| Crystal | Space group | Case | Functional | Result | experiment |
|---|---|---|---|---|---|
| CdZnO2 | P3m1 | +0.75% biaxial strain in the (0001) plane | PBE | lattice constant a 3.456 Å; lattice constant c 5.638 Å; density 5.974 g/cm³; mean distance to the nearest neighbour 2.048 Å; shortest distance from Zn to its first shell of neighbours 1.970 Å; longest distance from Zn to its first shell of neighbours 2.073 Å | - |
| ordered Zr₀.₂₅Ti₀.₇₅O₂ | C222 | biaxially strained by +0.8% in the (010) plane | PBE | lattice constant a 5.487 Å; lattice constant b 9.906 Å; lattice constant c 5.495 Å; density 4.034 g/cm³; mean distance to the nearest neighbour 1.965 Å; shortest distance from O to its first shell of neighbours 1.934 Å | - |
| eulytite (Bi₄Si₃O₁₂) | - | - | PBEsol | lattice constant a 10.28 Å; density 6.805 g/cm³; mean distance to the nearest neighbour 1.757 Å; shortest distance from Bi to its first shell of neighbours 2.193 Å; longest distance from Bi to its first shell of neighbours 2.193 Å | a = 10.3 Å (eulytite, neutron diffraction), density = 6.6 g/cm³ (eulytite, 298 K, specific gravity) |
| ordered CdSe₀.₅Te₀.₅ | R3m | - | PBEsol | lattice constant a 4.450 Å; lattice constant c 21.80 Å; density 5.748 g/cm³; mean distance to the nearest neighbour 2.681 Å | - |
| Cu₃TaSe₄ | P4̄3m | - | PBEsol | lattice constant a 5.602 Å; density 6.495 g/cm³; mean distance to the nearest neighbour 2.434 Å | a = 5.661 Å (single crystal, 298 K, single-crystal X-ray diffraction) |
| MnSbO4 | C2221 | - | PBE+U | lattice constant a 5.655 Å; lattice constant b 9.773 Å; lattice constant c 5.653 Å | - |
| Be3CdO4 | Pm | +1.5% biaxial strain in the (001) plane | PBEsol | lattice constant a 4.630 Å; lattice constant b 2.861 Å; lattice constant c 5.821 Å; density 4.383 g/cm³; mean distance to the nearest neighbour 1.668 Å; shortest distance from Cd to its first shell of neighbours 2.155 Å | - |
| ferroelectric LiNbO₃ | - | biaxially strained by -1.5% in the (112̄0) plane | PBEsol | lattice constant a 5.088 Å; lattice constant c 13.61 Å; density 4.769 g/cm³; mean distance to the nearest neighbour 1.908 Å; shortest distance from Nb to its first shell of neighbours 1.875 Å; longest distance from Nb to its first shell of neighbours 2.114 Å | unstrained LiNbO3 (hexagonal, R3c): a = 5.15, c = 13.86 Å (single crystal); unstrained LiNbO3 (trigonal 3m, R3c): density = 4.64 g/cm³ (single crystal) |
| Li₂Mn₃SbO₈ | P31c | - | PBE+U | lattice constant a 6.013 Å; lattice constant c 9.787 Å | - |
| YAgOS | I4̄m2 | - | PBE | lattice constant a 5.222 Å; lattice constant c 10.76 Å; density 5.540 g/cm³; mean distance to the nearest neighbour 2.490 Å | - |
| ordered In₀.₆Al₀.₄P | I4̄m2 | biaxially strained by +2% in the (001) plane | PBEsol | lattice constant a 4.119 Å; lattice constant c 27.91 Å; density 3.880 g/cm³; mean distance to the nearest neighbour 2.474 Å; shortest distance from P to its first shell of neighbours 2.408 Å; longest distance from P to its first shell of neighbours 2.547 Å | - |
| Ta₂NbWO₈ | C2/m | Immm ordering | PBE | lattice constant a 9.979 Å; lattice constant b 5.704 Å; lattice constant c 4.989 Å; density 8.966 g/cm³; mean distance to the nearest neighbour 2.018 Å | - |
| Ca₂SnO₄ | Pbam | -1.5% [001] uniaxial strain | PBE | lattice constant a 5.798 Å; lattice constant b 9.895 Å; lattice constant c 3.253 Å; density 4.677 g/cm³; mean distance to the nearest neighbour 2.176 Å; shortest distance from Sn to its first shell of neighbours 2.062 Å | Ca2SnO4 (orthorhombic Pb2PtO4-type, Pbam): a = 5.75, b = 9.699, c = 3.266 Å (powder XRD, on the paper's own axes) |
| VNbO5 | Pm | +0.8% biaxial strain in the (001) plane | PBEsol | lattice constant a 3.806 Å; lattice constant b 3.642 Å; lattice constant c 6.435 Å; density 4.269 g/cm³; mean distance to the nearest neighbour 1.811 Å; shortest distance from Nb to its first shell of neighbours 1.880 Å | - |
| ordered Cd₀.₅Zn₀.₅S | P3m1 | - | PBE | lattice constant a 4.008 Å; lattice constant c 6.630 Å; density 4.355 g/cm³; mean distance to the nearest neighbour 2.412 Å; shortest distance from S to its first shell of neighbours 2.351 Å; longest distance from S to its first shell of neighbours 2.558 Å | - |
| Tb₆Co₅In₂Ga₁₅ | C2/m | - | PBE | lattice constant a 15.63 Å; lattice constant b 4.251 Å; lattice constant c 15.58 Å; β of the conventional cell 102.9 ° | - |
| Mn2Co3Ni3 | P-4m2 | +1% uniaxial strain along [001] | PBE | lattice constant a 3.552 Å; lattice constant c 7.054 Å; density 8.635 g/cm³; mean distance to the nearest neighbour 2.492 Å; shortest distance from Ni to its first shell of neighbours 2.500 Å; longest distance from Ni to its first shell of neighbours 2.525 Å | - |
| ZrNbCN | R3m | +2% [112̄0] uniaxial strain | PBEsol | lattice constant a 3.191 Å; lattice constant c 15.58 Å; density 7.531 g/cm³; mean distance to the nearest neighbour 2.229 Å; shortest distance from Nb to its first shell of neighbours 2.202 Å; longest distance from Nb to its first shell of neighbours 2.269 Å | - |
| ordered WSe₀.₂₅S₁.₇₅ | Cm | - | PBE+D3(BJ) | lattice constant a 25.06 Å; lattice constant b 3.168 Å; lattice constant c 5.485 Å; density 8.119 g/cm³; mean distance to the nearest neighbour 2.417 Å; β of the conventional cell 102.6 ° | - |
| ordered Sn₀.₅Ge₀.₅S₂ | - | 2D sheet | PBE | lattice constant a 3.569 Å; lattice constant b 6.198 Å; mean distance to the nearest neighbour 2.474 Å; height between the outermost atoms 2.909 Å; shortest distance from S to its first shell of neighbours 2.445 Å; longest distance from S to its first shell of neighbours 2.576 Å | - |
| CSi₇ | Amm2 | biaxially strained by +2.4% in the (100) plane | r2SCAN | lattice constant a 3.606 Å; lattice constant b 7.533 Å; lattice constant c 10.64 Å; density 2.397 g/cm³; mean distance to the nearest neighbour 2.172 Å; shortest distance from C to its first shell of neighbours 2.039 Å | - |
| Hf3Ti3N4 | R32 | at 16 GPa | r2SCAN | lattice constant a 5.278 Å; lattice constant c 14.62 Å; density 10.38 g/cm³; mean distance to the nearest neighbour 2.104 Å; shortest distance from Hf to its first shell of neighbours 2.143 Å; longest distance from Hf to its first shell of neighbours 2.206 Å | - |
| YZn3 | Fm-3m | at 3 GPa | r2SCAN | lattice constant a 6.485 Å; density 6.941 g/cm³; mean distance to the nearest neighbour 2.808 Å; mean distance from the Zn site to its 8 nearest neighbours 2.808 Å | - |
| MnCo₃Cr₈O₁₆ | P4̄m2 | - | PBE+U | lattice constant a 6.009 Å; lattice constant c 8.502 Å | - |
| VMoCo2Si2 | P-4m2 | at 6 GPa | PBE | lattice constant a 3.839 Å; lattice constant c 5.436 Å; density 6.653 g/cm³; mean distance to the nearest neighbour 2.347 Å; shortest distance from V to its first shell of neighbours 2.339 Å; longest distance from V to its first shell of neighbours 2.339 Å | - |
| NaCl | - | pressure: 4 GPa | r2SCAN | lattice constant a 5.384 Å; density 2.487 g/cm³; mean distance to the nearest neighbour 2.692 Å; shortest distance from Na to its first shell of neighbours 2.692 Å; longest distance from Na to its first shell of neighbours 2.692 Å; change in volume -10.45 % | NaCl (halite, Fm-3m) at ambient pressure: density = 2.17 g/cm³ (from specific gravity); NaCl (rock salt, Fm-3m) at ambient pressure: a = 5.638 Å |
| Pd₂Co₇Sn₃ | P3m1 | - | PBEsol | lattice constant a 4.210 Å; lattice constant c 10.46 Å; density 10.15 g/cm³; mean distance to the nearest neighbour 2.497 Å | - |
| ZrTa₂W₃C₆ | Cm | -1.6% [010] uniaxial strain | PBE | lattice constant a 16.49 Å; lattice constant b 3.096 Å; lattice constant c 5.501 Å; density 13.47 g/cm³; mean distance to the nearest neighbour 2.170 Å; shortest distance from C to its first shell of neighbours 2.094 Å | - |
| TiNbO₄ | R3̄m | - | PBEsol | lattice constant a 3.465 Å; lattice constant c 16.72 Å; density 5.867 g/cm³; mean distance to the nearest neighbour 2.098 Å | - |
| Li₂Co₃NbO₈ | R3̄m | - | PBE | lattice constant a 5.836 Å; lattice constant c 14.03 Å; density 4.956 g/cm³; mean distance to the nearest neighbour 1.931 Å; shortest distance from Co to its first shell of neighbours 1.931 Å; longest distance from Co to its first shell of neighbours 1.949 Å | - |
| Li₅PS₄Cl₂ | Amm2 | -1.5% [010] uniaxial strain | r2SCAN | lattice constant a 7.187 Å; lattice constant b 10.21 Å; lattice constant c 5.980 Å; density 2.005 g/cm³; mean distance to the nearest neighbour 2.218 Å; shortest distance from Li to its first shell of neighbours 2.300 Å | - |
| Na₂Cu₄S₃ | C2/m | biaxially strained by -2.4% in the (010) plane | r2SCAN | lattice constant a 15.59 Å; lattice constant b 3.853 Å; lattice constant c 9.953 Å; density 4.628 g/cm³; mean distance to the nearest neighbour 2.380 Å; shortest distance from Cu to its first shell of neighbours 2.245 Å | Na2Cu4S3 (C2/m): a = 15.63, b = 3.86, c = 10.33 Å (diffraction, on the paper's own axes); unstrained Na2Cu4S3 (Ag4K2S3 type, C2/m): density = 4.45 g/cm³ (single crystal, directly measured density) |